At the GGA-PBE level, B2 RuAl [Pm$\bar{3}$m] (+1.2% uniaxial strain along [001]) shows a lowest zone-center optical phonon frequency (negative if imaginary) of 305.1 1/cm.

According to HSE06@PBE, trirutile MgTa$_{2}$O$_{6}$ (+0.8% uniaxial strain along [001]) has a calculated band gap of 4.76 eV. Measurements on unstrained MgTa2O6 (P42/mnm) find a band gap of 4.28 eV (absorption edge in optical transmission).

According to GGA-PBEsol, LaRu$_{3}$Si$_{2}$ [P6/mmm] (-1.6% biaxial strain in the (0001) plane) has an out-of-plane strain ε$_{⊥}$ for the (0001) orientation of 1.760 %.

At the GGA-PBEsol level, Al$_{6}$N$_{5}$As [Pm] shows an average volume per atom of 12.0 A^3/atom.